Computed values

crystal & symmetry & case & experimental value & theory & ionization energy [eV] \\
\hline
LiCdZnTe3 & P-3m1 & (10-12) surface & - & r²SCAN+rVV10 & 4.83 \\
elpasolite cesium sodium indium chloride & - & (111)-oriented surface & - & r²SCAN+rVV10 & 6.05 \\
orthorhombic manganese gallium nitride (MnGaN$_{2}$) & Pna2$_{1}$, no. 33 & (100)-oriented surface & - & DFT-r2SCAN & 4.24 \\
SrSnTe2 & P4/mmm & (110) surface & - & DFT-r2SCAN & 4.11 \\
orthorhombic GdAsO$_{3}$ & Pnma, no. 62 & (001)-oriented surface & - & DFT-r2SCAN & 5.71 \\
hexagonal calcium tantalum nitride (Ca$_{2}$Ta$_{3}$N$_{6}$) & P6$_{3}$/mcm, no. 193 & (11-23)-oriented surface & - & DFT-r2SCAN & 3.94 \\
trigonal PtGe$_{2}$Te$_{2}$I$_{2}$Cl$_{2}$ & P-3m1, no. 164 & (0001)-oriented surface & - & r²SCAN+rVV10 & 5.52 \\
orthorhombic Zn$_{5}$In$_{4}$As$_{4}$Te$_{5}$ & Imm2, no. 44 & (010)-oriented surface & - & r²SCAN+rVV10 & 5.20 \\
Rb2AgVSe4 & Fddd & (001) surface & - & r²SCAN+rVV10 & 4.49 \\
GeNb2Se4 & P21/c & (100) surface & - & r²SCAN+rVV10 & 4.84 \\
tetragonal calcium copper oxide (CaCu$_{2}$O$_{4}$) & I4$_{1}$/a, no. 88 & (211)-oriented surface & - & r²SCAN+U & 5.74 \\
NaGaSnP2 & R3m & (11-20) surface & - & r²SCAN+rVV10 & 4.39 \\
TiSi2O6 & P-1 & (001) surface & - & DFT-r2SCAN & 8.46 \\
rhombohedral TlO(OH) & R3m, no. 160 & (11-20)-oriented surface & - & r²SCAN+rVV10 & 6.29 \\
Mg5PtV12O36 & P-1 & (1-10) surface & - & DFT-r2SCAN & 6.75 \\
cubic Zn$_{4}$TeO$_{7}$ & F-43m, no. 216 & (110)-oriented surface & - & DFT-r2SCAN & 6.96 \\
orthorhombic C (carbon) & Immm, no. 71 & (101)-oriented surface & C60 (Fm-3m): ionisation energy = 6.17 eV (threshold value) & r²SCAN+rVV10 & 5.51 \\
tetragonal BeMoO$_{4}$ (beryllium molybdate) & I-4, no. 82 & (100)-oriented surface & - & r²SCAN+rVV10 & 8.83 \\
rhombohedral cesium indium oxide (CsInO$_{2}$) & R-3m, no. 166 & (10-14)-oriented surface & - & DFT-r2SCAN & 3.61 \\
Sr2Si3O8 & P21/c & (001) surface & - & DFT-r2SCAN & 5.73 \\
B1 manganous oxide & - & (100)-oriented surface & - & r²SCAN+U & 4.28 \\
monoclinic bismuth iron oxide (Bi$_{3}$FeO$_{7}$) & P2$_{1}$, no. 4 & (10-2)-oriented surface & - & r²SCAN+U+rVV10 & 5.34 \\
rhombohedral Al$_{2}$GeSe$_{4}$ & R-3m, no. 166 & (0001)-oriented surface & - & r²SCAN+rVV10 & 4.64 \\
ScAl7O12 & R-3 & (01-18) surface & - & DFT-r2SCAN & 6.22 \\
InGaAs2 & Pmc21 & (110) surface & - & r²SCAN+rVV10 & 5.12 \\
rhombohedral NaSr$_{3}$SbO$_{6}$ & R-3c, no. 167 & (11-20)-oriented surface & - & DFT-r2SCAN & 3.94 \\
monoclinic BiGeSe$_{2}$I & C2/m, no. 12 & (100)-oriented surface & - & r²SCAN+D4 & 5.39 \\
FeVO4 & Cmcm & (011) surface & - & DFT-r2SCAN & 7.59 \\
Li2HfN2 & P-3m1 & (0001) surface & - & DFT-r2SCAN & 2.30 \\
Y2WO6 & P2/c & (013) surface & - & DFT-r2SCAN & 6.60 \\
zinc-blende cadmium(II) telluride & F-43m, no. 216 & (110)-oriented surface & ionisation energy = 5.78 eV ((110) face) & r²SCAN+rVV10 & 5.52 \\
tetragonal strontium iron titanium oxide (Sr$_{3}$Fe$_{2}$TiO$_{8}$) & P4/mmm, no. 123 & (103)-oriented surface & - & r²SCAN+U & 5.34 \\